[HSE12s] SnMgTe2 (R-3m, No. 166): density of states within about 0.2 eV of the Fermi level = 0.012 states/eV per atom
[hybrid DFT (HSE06)] Ti5MoC4Si2 (P3m1, No. 156): density of states within about 0.4 eV of the Fermi level = 0.242 states/eV per atom
[MACE-MPA-0 (machine-learned potential)] GaHf2N (P63/mmc, No. 194): formation energy = -1.13 eV per atom
[DFT (LDA)] AlNaS2 (C2/c, No. 15): computed smallest direct gap = 3.365 eV
[PET-OMat-S (machine-learned potential)] ZrSiC2 (P63mc, No. 186) (remark: without LO-TO splitting): highest zone-center phonon frequency = 809 cm⁻¹
[MACE-MPA-0 (machine-learned potential)] Cu3AsS4 (I-42m): elastic constant C44 = 34.37 GPa, Poisson's ratio (Hill average) = 0.326, longitudinal speed of sound in a polycrystal = 4.631 km/s, transverse speed of sound in a polycrystal = 2.355 km/s, elastic Debye temperature = 296.8 K [expt.: Cu3AsS4 (phase not stated): longitudinal speed of sound 5.5 km/s (298 K, ultrasound), transverse speed of sound 3.3 km/s (298 K, ultrasound)]
[DFT (r2SCAN)] TiZrNi (I4mm): resistivity times mean free path, ρλ (in the basal plane) = 9.863 10⁻¹⁶ Ω m², resistivity times mean free path, ρλ (along c) = 13.32 10⁻¹⁶ Ω m²
[MEAM (force field)] D022 VPd3 (I4/mmm), +1% biaxial strain in the (001) plane (remark: without LO-TO splitting): highest zone-center phonon frequency = 271 cm⁻¹
[HISS+SOC] LiAgCdSiSe3Te (P1): computed band gap = 2.18 eV
[RS-DDH] ordered CsCl0.2I0.8 (Immm, No. 71), cell parameters taken from Rb5ClI4: computed smallest direct gap = 6.500 eV
[DFT (PBEsol)] CaCuTeF (P4/nmm): computed band gap = 1.76 eV
[BEEF-vdW] SrCaHg2Sn2 (P3m1): density of states within about 0.2 eV of the Fermi level = 0.206 states/eV per atom
[optB88-vdW] ordered CsCl0.25Br0.75 (Pm-3m, No. 221): formation energy = -2.13 eV per atom
[DFT (PBEsol)] CdNiCo2N (P4/mmm, No. 123): elastic constant C13 = 154.5 GPa, elastic constant C33 = 331.8 GPa, elastic constant C44 = 80.78 GPa, largest spin moment on one atom = 0.830 μB, Poisson's ratio (Hill average) = 0.313, longitudinal speed of sound in a polycrystal = 5.910 km/s
[hybrid DFT (HSE06)] vacancy-ordered double perovskite Cs2GeCl6: volume = 32.0 Å³ per atom [expt.: volume 29.56 Å³/atom (diffraction)]
[DFT (r2SCAN)] YScV2O8 (I-4), -0.75% biaxial strain in the (001) plane: lattice constant a = 4.904 Å, lattice constant c = 10.99 Å, density = 4.568 g/cm³, mean distance to the nearest neighbour = 1.810 Å, shortest distance from Sc to its first shell of neighbours = 2.210 Å, longest distance from Sc to its first shell of neighbours = 2.295 Å